How well do first-principles methods describe YMoB4 (Pbam)?

### Volume
| source | value | notes |
|---|---|---|
| HSE06 | 10.46 Å³/atom | calculated |
| r2SCAN | 10.58 Å³/atom | calculated |
| r2SCAN+rVV10 | 10.54 Å³/atom | calculated |
| lab | 10.51 Å³/atom | diffraction |

### Band gap
| source | value | notes |
|---|---|---|
| DD-r2SCANH with spin-orbit coupling | 0.41 eV | calculated |
| evGW0 | 0.40 eV | calculated |
| GW (G₀W₀@r2SCAN) | 0.40 eV | calculated |
| G₀W₀@r2SCAN, by G0W0, as the ionisation rates use it | 0.39 eV | calculated |
| r2SCAN | 0.32 eV | calculated |
| r2SCAN+rVV10 | 0.31 eV | calculated |
| G0W0 with spin-orbit coupling | 0.40 eV | calculated |
| HSE06 | 0.52 eV | calculated |
| G₀W₀@r2SCAN | 0.39 eV | calculated |
| lab | 0.28 eV | resistivity vs temperature |